When α-quartz O2Si (space group P3221) (-1% biaxial strain in the (0001) plane) is calculated with WC, the calculated VBM–CBM gap is 5.75 eV. Experiment gives unstrained O2Si (quartz, P3121) a band gap of 9.0 eV (approximate).
We ran r²SCANh on AgAlF5K (space group Pmmm) (+3.38% shear strain between [001] and [100]) and found that its calculated VBM–CBM gap is 4.79 eV.
We ran PW91 on Cr3P (space group I-42m) (-2% biaxial strain in the (110) plane) and found that its calculated VBM–CBM gap is 0.00 eV.
When CrGeMnP (space group P3m1) is calculated with PBE (remark: not the ground state), the calculated VBM–CBM gap is 0.00 eV.
We ran PBE on Y2InGaO6 (space group P-6m2) (at 16 GPa) and found that its calculated VBM–CBM gap is 2.87 eV.
We ran PBE+D3 on Cd4Se3Te3Zn2 (space group Cm) and found that its calculated VBM–CBM gap is 0.47 eV.
We ran GFN1-xTB (tight binding) on MoS7SeW3 (space group P3m1) and found that its calculated VBM–CBM gap is 0.36 eV.
When InAlO3 (space group R3c) (-1% biaxial strain in the (0001) plane) is calculated with HSE06@PBE, the calculated VBM–CBM gap is 4.14 eV.
We ran GW (G0W0@LDA) on AlGaInP3 (space group P3m1) and found that its calculated VBM–CBM gap is 1.86 eV.
We ran LDA (VWN) on an ultrathin sheet of BN and found that its calculated VBM–CBM gap is 4.56 eV.
When Ruddlesden-Popper O4SnSr2 (space group I4/mmm) (-2% biaxial strain in the (001) plane) is calculated with r2SCAN, the calculated VBM–CBM gap is 3.80 eV. Experiment gives unstrained O4SnSr2 (Cmce) an optical gap of 4.6 eV (roughly, at an unstated temperature, by optical absorption).
When 2H-AgInO2 (space group P63/mmc) (-2% biaxial strain in the (0001) plane) is calculated with LDA, the calculated VBM–CBM gap is 0.15 eV. Measurements on unstrained AgInO2 (3-layer polytype, R-3m) find a band gap of 2.1 eV (powder, diffuse reflectance).
We ran AM05+SOC on PbZnSSe (space group P3m1) (on the lattice of PbCdSSe) (remark: doubtful: the gap is so narrow that the bands may be crossed or inverted) and found that its calculated VBM–CBM gap is 0.14 eV.
We ran PBE on AgCl2Na (space group P4/mmm) and found that its calculated VBM–CBM gap is 1.36 eV.
We ran PBE0@PBE on CdTe3Zn2 (space group P63mc) and found that its calculated VBM–CBM gap is 2.45 eV.
When LaO3Sc (space group P2/m) is calculated with r2SCAN, the calculated VBM–CBM gap is 3.18 eV. Measurements on LaO3Sc (Pnma) find a band gap of 6.0 eV (onset of optical conductivity).